Calculated properties

hexagonal gallium(II) sulfide, uniaxially strained by -1.5% along [11-20]
functional: CHGNet 0.3.0+D3(BJ) (machine-learned potential)
average volume per atom: 20.6 Å^3/atom
experimental value: unstrained GaS (P63/mmc): volume = 21.57 Å³/atom (diffraction)

MgHg2Te3 (Cmc21)
functional: r²SCAN
density ρ: 6.401 g cm⁻³
average nearest-neighbor distance: 2.811 angstrom
unit-cell parameter a: 13.83 angstrom
cell parameter along the b axis: 7.990 angstrom
c: 7.589 angstrom
average of the 4 shortest interatomic distances from the Mg site: 2.796 angstrom

PbSe3SnZn (I4mm, No. 107)
functional: v2-sregTM
remark: doubtful: the average over energy may be far from the value at the Fermi level itself, and can even change the other way
density of electronic states g(E) within roughly 0.2 eV on either side of the Fermi level: 0.110 states/eV per atom

C2H10BN (P21/c, No. 14)
functional: PBEsol+D3(BJ)
conduction-band effective mass: 1.69 m_e

ZrV3O6 (R-3), on the lattice of ZrNb3O6
functional: r²SCAN
net magnetization: 0.60 μB per atom

FeTl3 (P42/mnm, No. 136)
functional: PET-OMat-S (machine-learned potential)
average volume per atom: 24.8 Å^3/atom

Ca2GePd2Sn3 (Cm, No. 8)
functional: DFT-LDA
computed electronic band gap: 0.00 eV

W3GaC2 (P63/mmc), -2.4% biaxial strain in the (0001) plane
functional: DFT-LDA
density of electronic states g(E) within roughly 0.4 eV on either side of the Fermi level: 0.631 states/eV per atom
strain energy per atom: 19.47 meV/atom
average of the two in-plane principal stresses (tension taken as positive): -9.903 GPa

Ru2CuNiAl4 (P4mm)
functional: MACE-MPA-0 (machine-learned potential)
lowest q = 0 optical phonon frequency ν_opt (minus sign if imaginary): 94.24 cm-1

FeSbO4 (iron antimonate) (I41md, No. 109), AFM, alternating (001) planes
functional: DFT-LDA
largest single-site spin moment (m_max): 3.694 Bohr magnetons

HfRh5Y4 (P4/mmm, No. 123), uniaxially strained by +1% along [001]
functional: r²SCAN
mean lateral strain ε_lat: -0.275 %

TaTe2 (R3m), at 6 GPa
functional: HSE06+D3(BJ)
computed electronic band gap: 0.00 eV
experimental value: TaTe2 (C2/m) at ambient pressure: band gap = 0 eV (metallic, no gap)

Pt6STe5 (R32, No. 155)
functional: GGA-PBEsol
lowest q = 0 optical phonon frequency ν_opt (minus sign if imaginary): -58.52 cm-1

WMo11 (Immm), +1.8% shear strain between [001] and [010]
functional: GGA-PBEsol
density of electronic states g(E) within roughly 0.4 eV on either side of the Fermi level: 0.639 states/eV per atom
strain energy per atom: 1.729 meV/atom
shearing stress: 2.032 GPa

Ge2PtSr (R-3m, No. 166)
functional: DFT-LDA
density of electronic states g(E) within roughly 0.2 eV on either side of the Fermi level: 0.307 states/eV per atom
mean Fermi velocity ⟨vF⟩: 7.098 10⁵ m/s

Al6Co5Mn (Cmmm, No. 65)
functional: PBEsol+DMFT
computed electronic band gap: 0.00 eV

Ba2O6SeZn (Fm-3m, No. 225)
functional: HSE
remark: doubtful
direction-averaged hole mass mh (harmonic mean): 1.431 m_e

BrH4InNa2O4 (P4/nmm, No. 129), at the lattice parameters of Na2H4InO4Cl
functional: SCAN
direction-averaged hole mass mh (harmonic mean): 1.404 m_e

beta-NaFeO2-type zinc germanium nitride
functional: GGA-PBEsol
conduction-band effective mass: 0.18 m_e

ScPd2 (Fd-3m)
functional: r²SCAN
computed electronic band gap: 0.00 eV

UAl2 (Fd-3m), +0.8% uniaxial strain along [001]
functional: PET-OMat-S (machine-learned potential)
average volume per atom: 19.3 Å^3/atom

Eu3SnZnTe5 (R3m)
functional: GGA-PBEsol
unit-cell parameter a: 4.399 angstrom
c: 54.51 angstrom
density ρ: 6.969 g cm⁻³
average nearest-neighbor distance: 3.097 angstrom
distance from europium to the closest atom in its first coordination shell: 3.167 angstrom
longest Eu bond length in the first coordination shell: 3.201 angstrom

Cd3SSe5Zn3 (P3m1, No. 156)
functional: GGA-PBEsol
conduction-band effective mass: 0.08 m_e

FePtRh (P4/nmm, No. 129)
functional: GGA-PBEsol
average volume per atom: 13.4 Å^3/atom